First-principles data

rSCAN gives alpha-Ta5Si3 (I4/mcm) a mean density of states in a window of roughly ±0.4 eV centred on EF of 0.342 states/eV per atom.
AM05 predicts that ordered Sn₀.₁Si₀.₄Ge₀.₅ (R3m) (-1.5% biaxial strain in the (10-10) plane) has a calculated E_gap of 0.00 eV.
HSE06+D3(BJ) gives In₃Cu₅O₄ (C2) (remark: doubtful: the step to a band edge, which was taken from another method's bands, may not hold here) a calculated direct band gap of 0.711 eV.
DFT-r2SCAN predicts that Pd₃Au₃Sn₂ (Pmm2) (-0.8% biaxial strain in the (001) plane) has an atomic volume of 17.3 Å³/atom.
PET-MAD-S 1.6 (machine-learned potential) predicts that 9R Li (R3̄m) has an atomic volume of 21.1 Å³/atom. Experiment gives it a volume of 21.06 Å³/atom (20 K, diffraction).
DFT-PBEsol gives Mg3SeTe2 (P3m1) (-1% biaxial strain in the (0001) plane) (remark: without LO-TO splitting) a highest Γ-point phonon frequency of 306 cm-1.
PET-OMat-S (machine-learned potential) gives hexagonal NiS (+2.4% biaxial strain in the (11-20) plane, other dimensions held) a lowest ω_opt(Γ) (< 0 if imaginary) of 73.87 cm-1.
GFN1-xTB (tight binding) predicts that Ga₅AlN₆ (R3) has a K0 of 98 GPa.
DFT-PBE gives TiHfCN (P4/mmm) (+0.8% uniaxial strain along [001]) an atomic volume of 11.2 Å³/atom.
PET-OMat-S+D3(BJ) (machine-learned potential) predicts that zinc-blende GaSb (F-43m) has a K0 of 49 GPa. Measurements on GaSb (F-43m) find a bulk modulus of 56.3 GPa (zincblende).
vdW-DF-cx gives h-BN (-1% uniaxial strain along [1-100]) (remark: doubtful) a reciprocal of the direction-averaged inverse hole effective mass of 0.919 m₀.
HSEsol gives BaSrZr2O6 (Pmm2) a calculated direct band gap of 5.036 eV.
mBJ predicts that Pb2Hg2SeSTe2 (Pmm2) has a reciprocal of the direction-averaged inverse hole effective mass of 0.719 m₀.
SevenNet-l3i5 (machine-learned potential) gives ordered SnGe₀.₅Si₁.₅N₄ (Pm) a Voigt–Reuss–Hill shear modulus of 57.63 GPa, a Young's modulus (Voigt–Reuss–Hill average) of 154.8 GPa, a Poisson's ratio νH in the Hill approximation of 0.343, an empirically predicted hardness HV of 8.702 GPa, a longitudinal wave velocity of the polycrystalline aggregate of 7.235 km s⁻¹ and an aggregate shear-wave velocity VS of 3.536 km s⁻¹.
DFT-PBEsol gives LaRuSi (P4/nmm) (-3% biaxial strain in the (001) plane) an out-of-plane strain normal to (001) of 2.904 %.
DFT-PBEsol gives Ba₂PbGeO₆ (P4/mmm) a mean density of states in a window of roughly ±0.2 eV centred on EF of 0.312 states/eV per atom.
DFT-PBE gives SiC (R3̄m) a K0 of 191 GPa. Measurements on SiC (phase not stated) find a bulk modulus of 224 GPa.
DFT-PBE predicts that vacancy-ordered double perovskite Cs₂SnBr₆ has an atomic volume of 38.4 Å³/atom.
DFT-PBE predicts that trigonal Te has an atomic volume of 34.7 Å³/atom. In the lab, Te (P3221) shows a volume of 33.94 Å³/atom (diffraction).
DFT (LDA) predicts that ordered Mo₀.₅W₀.₅Te₂ (C2/m) (+1.2% uniaxial strain along [010]) (remark: doubtful) has an average electron effective mass of 0.50 m₀.
DFT-PBE gives Sc₄Ir₇Co (C2/m) (+2.4% uniaxial strain along [001]) a mean density of states in a window of roughly ±0.4 eV centred on EF of 0.861 states/eV per atom.
DFT-PBE predicts that Sr2ZrTiO6 (Amm2) has a crystal density of 5.098 g/cc, a mean nearest-neighbor separation of 2.134 angstrom, an a-axis length of 4.069 angstrom, a length of lattice vector b of 8.083 angstrom, a lattice parameter c of 8.127 angstrom and a closest interatomic contact involving titanium of 1.897 angstrom.
HSE06@PBE predicts that GeHf2N4 (P21/m) (at 5 GPa) has a calculated direct band gap of 2.779 eV.
SevenNet-0+D3(BJ) (machine-learned potential) gives ordered Y₃Sc₀.₅In₀.₅N₄ (R3̄m) a ΔHf of -1.64 eV atom⁻¹.